Simulation summary

YLuTaAsO8 (I-4m2) by DFT-r2SCAN (remark: without LO-TO splitting) → top optical phonon 947 cm-1
intermetallic YAl2 (P6/mmm, hexagonal) by DFT (LDA) (remark: without LO-TO splitting) → top optical phonon 367 cm-1
CoCu8 (I4/mmm), on the lattice of CoNi8 by DFT-PBEsol (remark: without LO-TO splitting) → top optical phonon 283 cm-1
CdHg3SSeTe2 (Cm, monoclinic) by DFT-r2SCAN (remark: without LO-TO splitting) → top optical phonon 246 cm-1
In2Al2N3P (Cm, monoclinic), +1.5% uniaxial strain along [001] by DFT-r2SCAN (remark: without LO-TO splitting) → top optical phonon 682 cm-1
intermetallic Mg4RhPd2Au (R-3m, rhombohedral), +1% uniaxial strain along [0001] by DFT-r2SCAN (remark: without LO-TO splitting) → top optical phonon 297 cm-1
B2PSb (I-42d, tetragonal) by PET-OMAD-S (machine-learned potential) (remark: without LO-TO splitting) → top optical phonon 741 cm-1
V2IrC (vanadium iridium carbide) (R3m, rhombohedral), +1% uniaxial strain along [11-20] by DFT-HSE06 (remark: without LO-TO splitting) → top optical phonon 758 cm-1
BeAg2PbS4 (I-4) by PET-OMAD-S (machine-learned potential) (remark: without LO-TO splitting) → top optical phonon 514 cm-1
HfO2 (hafnium oxide) (Pca21, orthorhombic), -1% uniaxial strain along [010] by DFT-r2SCAN (remark: without LO-TO splitting) → top optical phonon 761 cm-1; vs measured: unstrained HfO2 (P21/c): highest zone-centre phonon = 773 cm⁻¹ (Raman scattering)
In3Al3P5N (P3m1) by DFT-PBEsol (remark: without LO-TO splitting) → top optical phonon 689 cm-1
Cu3AsSe3S (R3m, rhombohedral), at 2 GPa by DFT-r2SCAN (remark: without LO-TO splitting) → top optical phonon 310 cm-1
Be2Zn3Se4Te (R3m, rhombohedral), -2% biaxial strain in the (11-20) plane by SevenNet-0+D3(BJ) (machine-learned potential) (remark: without LO-TO splitting) → top optical phonon 536 cm-1
K2HfI6 (potassium hafnium iodide) (R-3, rhombohedral) by HSE06+D3 (remark: without LO-TO splitting) → top optical phonon 150 cm-1
CdSnGe2O6 (R3, rhombohedral) by r2SCAN+rVV10 (remark: without LO-TO splitting) → top optical phonon 724 cm-1
intermetallic PdCu4Sn (F-43m, cubic) by PET-MAD-S 1.6 (machine-learned potential) (remark: without LO-TO splitting) → top optical phonon 331 cm-1
ordered Ge0.2Si0.8 (I-4m2, tetragonal), at 1.5 GPa by Tersoff (force field) (remark: without LO-TO splitting) → top optical phonon 535 cm-1
Cu2PbTe3 (copper lead telluride) (Imm2, orthorhombic) by DFT-r2SCAN (remark: without LO-TO splitting) → top optical phonon 172 cm-1
CdHOBr (P63mc, hexagonal), +4.5% biaxial strain in the (0001) plane by DFT-r2SCAN (remark: without LO-TO splitting) → top optical phonon 3712 cm-1
intermetallic LaZnGa (P63/mmc, hexagonal) by PET-OMat-S (machine-learned potential) (remark: without LO-TO splitting) → top optical phonon 189 cm-1
InGa2P3 (indium gallium phosphide) (Imm2, orthorhombic) by DFT-PBEsol (remark: without LO-TO splitting) → top optical phonon 374 cm-1
Al5N2P2Sb (R3m), +1.5% uniaxial strain along [11-20] by DFT-PBEsol (remark: without LO-TO splitting) → top optical phonon 698 cm-1
Pt3GeSi2 (C222, orthorhombic) by DFT-HSE06 (remark: doubtful; without LO-TO splitting) → top optical phonon 373 cm-1
Y3AsTe2 (P-3m1, trigonal), +1.5% biaxial strain in the (0001) plane by PET-OMat-S (machine-learned potential) (remark: without LO-TO splitting) → top optical phonon 196 cm-1